DFT results

We ran r2SCAN+rVV10 on monoclinic AgHgBr₃ (Cm, No. 8) and found that its formation energy from the elements is -0.46 eV/atom.
We ran r²SCAN on cubic Hg₂ScAlF₆ (Fm3̄m, No. 225) and found that its ε_elec from r2SCAN is 5.24.
When Pb(OH)2 (Pna21) is calculated with r2SCAN+rVV10, the magnetic moment is 0.00 μ_B/atom.
When hexagonal LuIr₃B (P6̄m2, No. 187) is calculated with r²SCAN, the formation energy from the elements is -0.65 eV/atom.
When rhombohedral Pb₅S₄I₂ (R3̄m, No. 166) is calculated with rev-vdW-DF2, the ρ is 7.06 g/cc.
When L12 TiPt₃ is calculated with PBE, the ρ is 17.09 g/cc, the cohesive energy is 6.33 eV/atom and the density of states at the Fermi energy is 0.28 per eV per atom.
When trigonal Mg₂MnO₃ (P3̄m1, No. 164) is calculated with r2SCAN+U, the ρ is 4.25 g/cc and the formation energy with respect to competing phases is 15 meV atom⁻¹.
In experiments on SrMnO3 (4H hexagonal perovskite, P63/mmc), the band gap is 2.5 eV (film, UV-Vis transmission). We ran HSE06 on SrMnO3 (Pm-3m) and found that its calculated direct band gap is 1.94 eV.